In3AlAs4 (space group R3m) by hybrid DFT (HSE06) => theoretical minimum vertical gap between the valence and conduction bands 0.78 eV, theoretical band gap with SOC 0.66 eV, crystallographic density D_x 5.16 g/cm3, formation energy ΔE_cp relative to the most competing phases 21 meV per atom
Al7TiTa16O48 (space group Fmm2) by DFT (r2SCAN) => V/N 10.8 Å3/atom
monoclinic Lu₂MgHfO₆ (space group No. 14) by DFT (r2SCAN) (remark: without LO-TO splitting) => ω_max(Γ) 704 1/cm
cubic K₂Ba₂(O₂)₃ (space group No. 199) by hybrid DFT (HSE06) => theoretical bandgap energy 4.83 eV
(107) orthorhombic Y₃Ge₈ surface (space group No. 71) by DFT (r2SCAN) => work function Φ 3.99 eV
tetragonal Cu₂GaAlTe₄ (space group No. 82) by HSEsol => V/N 26.8 Å3/atom
TlInS2 (space group C2/c) by r2SCAN+rVV10 => crystallographic density D_x 5.90 g/cm3, formation energy ΔE_cp relative to the most competing phases 35 meV per atom, E_coh 3.47 eV atom⁻¹
Heusler Fe₂TiSn (space group No. 225) by r2SCAN+rVV10 => magnetization M 0.00 μB per atom
trigonal HfSeS (space group No. 156) by DFT (r2SCAN) => shear elastic modulus 19 GPa, modulus of elasticity in tension 46 GPa
monoclinic NdTaO₄ (space group No. 14) by PBE0 => V/N 13.2 Å3/atom; vs experiment: NdTaO4 (C2/c): volume 13.06 Å³/atom (diffraction)
(111) tetragonal Mg₃Pd₄Si surface (space group No. 123) by DFT (r2SCAN) => surface formation energy 1.17 J/m2
triclinic Zn₄GaAl₅S₁₂ (space group No. 1) by hybrid DFT (HSE06) => V/N 21.9 Å3/atom